First-principles data

Crystal	Space group	System	Functional	Remark	Result	experiment
inverse Heusler CoFe2Si	-	(001)-plane biaxial strain: +2%	HSE06	doubtful: the run may have ended in a false, metastable or unconverged electronic or spin state	net spin moment 1.6 μ_B/atom	unstrained CoFe2Si (inverse Heusler Xa (Hg2CuTi type), F-43m): saturation moment per atom = 1.248 μB
ZnAg3YLa	Cm	-	r2SCAN	-	mean atomic volume 23 Å^3/atom	-
Al2Cu2ZnTe6	P1	-	r2SCAN	-	mean atomic volume 29 Å^3/atom	-
Co2Fe2Si	R-3m	cell parameters taken from Fe2Co2Al	PBEsol	-	average DOS within approximately ±0.2 eV of the Fermi level 0.692 states/eV per atom; spin polarisation near the Fermi level -32.64 %; largest on-site spin moment 2.387 μB; magneto-crystalline anisotropy energy per atom (positive values indicate an easy axis) 0.046 meV per atom; magnetocrystalline anisotropy energy density (positive for an easy axis) 0.664 MJ/m³; orbital moment of the most magnetic element 0.051 μB	-
anti-CdI2-type Ta2C	-	-	AM05	-	softest optical mode frequency at q = 0 (negative if unstable) 131.8 cm-1	-
CdAuAgSiSe4	I-4	-	r2SCAN	-	softest optical mode frequency at q = 0 (negative if unstable) -27.08 cm-1	-
BaLi2SiS3Se	P1	-	SCAN	-	computed bandgap 2.9 eV	-
K3BBi2	C2/c	-	PBEsol	-	mean atomic volume 38 Å^3/atom	-